Calculated properties

MnFePt6 in P4/mmm, (100) plane strained biaxially by -0.8% by SCAN -> near-Fermi-level density of states (DOS, window half-width ≈ 0.2 eV) 0.581 states/eV per atom, spin polarisation of the electronic states near the Fermi level 8.20 %, highest spin magnetic moment among all atomic sites 4.050 μB
PtCoGeSi in Pm, (100) plane strained biaxially by +1.5% by GGA-PBEsol -> unit-cell edge length a 5.260 Å, unit-cell edge length b 3.481 Å, lattice parameter c 6.100 Å, crystal density 10.55 g/cm^3, mean nearest-neighbour distance 2.338 Å, minimum first-shell coordination distance d_min of Si 2.281 Å
CNb2 in P-3m1 by PET-MAD-S 1.6 (machine-learned potential) -> second-order elastic constant C44 34.31 GPa, polycrystalline Poisson's ratio ν (Hill average) 0.368, isotropic aggregate VP 6.035 km s⁻¹, shear sound speed (polycrystalline) 2.753 km s⁻¹, Debye temperature derived from elastic moduli 381.8 K [experiment: NbC0.5 (alloy, rhombic): Debye temperature = 662 K (calorimetric)]
ordered Mg0.5Cd0.25Zn0.25S in I-42m, (001) plane strained biaxially by -1.2% by GGA-PBE -> softest optical mode frequency at q = 0 (negative if unstable) 75.71 cm⁻¹, average ε∞ 4.918, direction-averaged n(0) 2.218, extraordinary minus ordinary refractive index -0.024
AgTlSe in Pnma by r²SCAN -> crystal density 8.744 g/cm^3, mean nearest-neighbour distance 2.863 Å, unit-cell edge length a 8.418 Å, unit-cell edge length b 4.669 Å, lattice parameter c 7.562 Å, mean Se-site bond distance (CN = 4) 2.778 Å [experiment: density = 8.93 g/cm³ (TiNiSi type, X-ray diffraction), a = 7.476, b = 4.638, c = 8.69 Å (on the paper's own axes)]
Li2BaMgP2O8 in P-3m1 by SevenNet-0+D3(BJ) (machine-learned potential) -> softest optical mode frequency at q = 0 (negative if unstable) -188.0 cm⁻¹
Pb3S2Se in P-3m1 by AM05 -> second-order elastic constant C33 80.07 GPa, second-order elastic constant C44 47.93 GPa, polycrystalline Poisson's ratio ν (Hill average) 0.257, isotropic aggregate VP 3.530 km s⁻¹, shear sound speed (polycrystalline) 2.018 km s⁻¹, Debye temperature derived from elastic moduli 221.6 K
B2 MgAg in Pm-3m, pressure: 8 GPa by PBE+D3 -> near-Fermi-level density of states (DOS, window half-width ≈ 0.2 eV) 0.261 states/eV per atom, average electron speed at the Fermi level 13.82 10⁵ m/s
NbSiC2 in P-4m2 by rVV10 (remark: doubtful: it includes the strain energy of another functional's geometry) -> E_form 0.22 eV/atom
dyscrasite (Ag3Sb) in Pmm2, (001) plane strained biaxially by +0.5% by GGA-PBEsol -> volume per atom 18.9 Å^3/atom [experiment: unstrained Ag3Sb (Pmm2): volume = 18.69 Å³/atom (diffraction)]
ordered PbHf0.5Ti0.5O3 in P4mm by r2SCANh -> calculated min. direct gap 3.962 eV
TaNb2P3 in Imm2, [010], [100] shear strain component = +1.5% by PET-OMat-S (machine-learned potential) -> strain energy 2.107 meV atom⁻¹, shear stress 2.711 GPa